Computed values

Q: What does DD-PBE0 give for M'-type yttrium tantalate?
A: The computed smallest direct gap is 6.673 eV.
Experiment gives YTaO4 (C2/c) a band gap of 5.0 eV (transmittance).

Task: estimate the v2-sregTM result for GaLiSe4Zn2 (space group I-42m).
Answer: mean electron effective mass 0.17 m_e